HfO2 in Pbcn, -0.75% uniaxial strain along [001] / HSE06 / conduction-band effective mass 0.94 mₑ
TaRu4Ge3 in I4/mmm / GAM / average DOS within approximately ±0.2 eV of the Fermi level 0.733 states/eV per atom
SnSi4 in Imm2 / GFN1-xTB (tight binding) / mean atomic volume 23.7 A^3/atom
Ga2CS in P-4m2, on the lattice of Al2CS / HISS / conduction-band effective mass 0.26 mₑ
ZnAc2O4 in I4/mmm / HSE06 / calculated electronic band gap 2.33 eV
Fe5Ni4Si3 in C2/m / N12 (remark: doubtful: it includes the strain energy of another functional's geometry) / enthalpy of formation -0.45 eV/atom
MoW3Rh8 in P-1 / r2SCAN / enthalpy of formation -0.25 eV/atom
AgVI4 in C2 / PBEsol / maximum local spin moment 1.856 μ_B
PtNO2F6 in Cmmm, at 4 GPa / TM / calculated electronic band gap 0.00 eV
SbInO3 in Pnma, +3.6% shear strain between [010] and [001] / GW (G₀W₀@r2SCAN) / calculated electronic band gap 2.85 eV
Ru2Ir9Co in P4/mmm, +2.4% biaxial strain in the (001) plane / PBEsol+DMFT / largest local d moment surviving at long times in the paramagnet 0.480 μ_B / highest instantaneous on-site magnetic moment of the d electrons 1.575 μ_B / quasiparticle mass enhancement 1.167
Hf4MoN4 in I4/m / HSE06 / mean atomic volume 12.3 A^3/atom
PbFI, two-dimensional crystal, -1% uniaxial strain in its plane, at right angles to a shortest lattice vector / LDA / CBM depth below vacuum 4.50 eV
NbMoWReSe8 in Pmm2, +1.5% biaxial strain in the (010) plane / rVV10 / calculated electronic band gap 0.00 eV
FeGa in Pm-3m / r2SCAN / mean atomic volume 12.7 A^3/atom; vs experiment: FeGa (R-3m): volume 13.33 Å³/atom (diffraction)
TiCo4Pt in F-43m, -0.5% biaxial strain in the (111) plane / PBEsol / a 6.570 angstrom / density ρ 11.21 g/cm³ / avg. NN distance r_NN 2.445 angstrom / shortest center-to-vertex distance in the Co coordination polyhedron 2.306 angstrom / maximum first-shell Co–neighbour separation r_max 2.342 angstrom / out-of-plane strain ε_⊥ for the (111) orientation 0.480 %